With r²SCAN, we obtain for O7Pt2Sm2 (space group Fd-3m) a mass density of 9.65 g/cc and an energy relative to competing phases of -100 meV atom⁻¹.
With r2SCANh, we obtain for Ga19O40SbSn5 (space group Cm) a calculated SOC-corrected band gap of 1.82 eV, a mass density of 5.87 g/cc and an energy relative to competing phases of 40 meV atom⁻¹.
Calculations on the (10-12) surface of HgZr4N3 (space group P63/mmc) with GGA-PBEsol yield a vacuum work function of 3.12 eV.
With r²SCAN, we obtain for Mn5Al8 (space group C2/m) a mass density of 4.49 g/cc, an energy relative to competing phases of 21 meV atom⁻¹, a cohesive energy of 3.72 eV/atom and a total density of states (TDOS) at EF of 0.46 per eV per atom.
Calculations on FeZn (space group P4/nmm) with r²SCAN yield a V/N of 12.8 Å3/atom.
Calculations on O5TaV (space group Cmcm) with G0W0 from r2SCAN yield a lowest direct QP gap from one-shot GW starting from r2SCAN of 4.22 eV and a minimum direct gap minus fundamental gap from G0W0 on top of r2SCAN of 0.06 eV.
With r²SCAN, we obtain for Ga3LiNi8O16 (space group C2) a mass density of 5.74 g/cc, an energy relative to competing phases of 33 meV atom⁻¹, a cohesive energy of 4.74 eV/atom and a total density of states (TDOS) at EF of 0.17 per eV per atom.
Calculations on Al12Ru4Y3 (space group P63/mmc) with r²SCAN yield a G of 81 GPa and a Young's modulus E of 202 GPa.
With r²SCAN, we obtain for Hf2In2N (space group P-6m2) a V/N of 18.8 Å3/atom.
Calculations on a B atom occupying a C lattice site in C2KO6Sc (space group R-3c) with r2SCAN, against HSE06's band edges yield an ionization energy of the deepest defect level, measured from the nearer band edge of 2.09 eV and an acceptor ionization energy of 2.09 eV.
Calculations on CaHf2O6Sr (space group P21/m) with r2SCAN+rVV10 yield a G of 98 GPa and a Young's modulus E of 248 GPa.
With r2SCAN+rVV10, we obtain for Zn(NH2)F (space group P212121) a V/N of 9.3 Å3/atom.
Calculations on Bi2InO12ScSr4 (space group P-1) with r2SCAN+rVV10 yield a V/N of 13.9 Å3/atom.
With r2SCAN+rVV10, we obtain for a (110)-oriented Ge2IrNi surface (space group Pmc21) (non-spin-polarized) a vacuum work function of 4.72 eV.
With r²SCAN, we obtain for Ca8Gd15MnO32 (space group C2/m) an E_form of -3.42 eV/atom.
With r²SCAN, we obtain for Ca2Pb3V3O12F (space group P63/m) (no spin) an E_form of -2.56 eV/atom.
Calculations on Fe9B2As4 (space group I-42m) with r²SCAN yield a total magnetic moment per atom of 1.12 μ_B/atom.
Calculations on Na4LiCu5O6F2 (space group P21/m) with r2SCAN+U yield a G of 33 GPa and a Young's modulus E of 83 GPa.
With r2SCAN+DMFT at 600 K with a fixed double counting, we obtain for CoFe2Pd3 (space group P4/mmm) (double counting: fixed, kelvin: 600) a percentage of magnetic-ion-derived states at the poorer edge of the DMFT gap Eg, reported as 0 if Eg is zero or set by a wide band of 0.00 %.
With r2SCAN+rVV10, we obtain for a (01-13)-oriented AlBiTe2 surface (space group P-3m1) (remark: perhaps lowered by a distortion) a surface energy of 0.20 J m⁻².
With r²SCAN, we obtain for a (011)-oriented AsB2BiO6 surface (space group P1) a surface energy of 0.59 J m⁻².
With r2SCAN+U, we obtain for the (001) face of powellite (CaMoO4) (on: anion) a H adsorption energy at an anion site of 0.15 eV.
With r²SCAN, we obtain for ThPt12 (space group I4/mmm) an E_form of -0.34 eV/atom.
With r²SCAN, we obtain for BiO4Ta (space group C2/c) a G of 62 GPa and a Young's modulus E of 163 GPa.
Calculations on Ga3AsS3 (space group R3m) with r²SCAN yield a G of 36 GPa and a Young's modulus E of 90 GPa.
Calculations on Bi14Mg3Ni5As2O48 (space group P2) with r2SCAN+U yield a mass density of 7.95 g/cc, an energy relative to competing phases of 47 meV atom⁻¹ and a total density of states (TDOS) at EF of 0.01 per eV per atom.
With GGA-PBEsol, we obtain for NV2Zn (space group Cmcm) a mass density of 6.83 g/cc, an energy relative to competing phases of 72 meV atom⁻¹ and a total density of states (TDOS) at EF of 0.65 per eV per atom.
Calculations on MgSiYb (space group Pnma) with r²SCAN yield an incompressibility of 58 GPa.
Calculations on Cu3Te3Tl (space group Cmcm) with r²SCAN yield an E_form of -0.13 eV/atom.
With r²SCAN, we obtain for Lu2ReSi3 (space group P63/mmc) a mass density of 10.37 g/cc, an energy relative to competing phases of 104 meV atom⁻¹, a cohesive energy of 5.59 eV/atom and a total density of states (TDOS) at EF of 0.50 per eV per atom.
With r2SCAN+rVV10, we obtain for a (101)-oriented AsBr3ClS4Sb3 surface (space group P1) a surface energy of 0.19 J m⁻².
When Mg3Pt (P63/mmc) is measured, the volume is 18.87 Å³/atom (diffraction). Calculations on Mg3Pt (space group Pm-3m) with r²SCAN yield a V/N of 17.6 Å3/atom.